First-principles data

Hf3ZrO8 (space group P2/m, monoclinic) was studied in HSE06, where its calculated minimum direct band gap equals 5.467 eV.
hexagonal LiO (space group P63/mmc, hexagonal) (biaxially strained by -0.8% in the (10-10) plane) was studied in PBEsol+D3(BJ), where its calculated minimum direct band gap equals 2.123 eV. In experiments on unstrained LiO (P63/mmc), the optical gap is 3.0 eV (powder, 295 K, UV/Vis diffuse reflectance).